Computed values

| Compound | Space group | Functional | Calculated smallest direct gap [eV] | experiment |
|---|---|---|---|---|
| ordered In0.5Al0.5P | Pmc21, No. 26 | TPSS | 1.845 | In0.5Al0.5P (alloy, F-43m): smallest direct gap 2.69 eV (film, 5 K) |
| TiPbLa2O6 | R-3, No. 148 | LDA | 2.133 | - |